Computed values

compound & space group & method & volume [Å³/atom] & expt. \\
\hline
O7Re2 & P212121, No. 19 & DFT (PBEsol) & 15.2 & volume = 14.38 Å³/atom (diffraction) \\
IK & Fm-3m, No. 225 & r2SCAN0 & 44.5 & volume = 43.78 Å³/atom (diffraction) \\
cubic Br6Cs2Sn & - & optB88-vdW & 35.4 & - \\
Ba2InSe5Y & Cmc21, No. 36 & PBE0 & 30.3 & volume = 29.37 Å³/atom (153 K, diffraction) \\
inverse spinel In2MgS4 & Imma, No. 74 & RPBE & 23.5 & In2MgS4 (Fd-3m): volume = 21.80 Å³/atom (diffraction) \\
B2Bi4O9 & P21/c, No. 14 & HSEsol & 13.3 & volume = 13.55 Å³/atom (diffraction) \\
rutile-type CrO2 & - & DFT (PBEsol) & 9.3 & volume = 9.50 Å³/atom (diffraction) \\
alpha-SnO & P4/nmm & HSE06+D3 & 16.4 & volume = 17.48 Å³/atom (diffraction) \\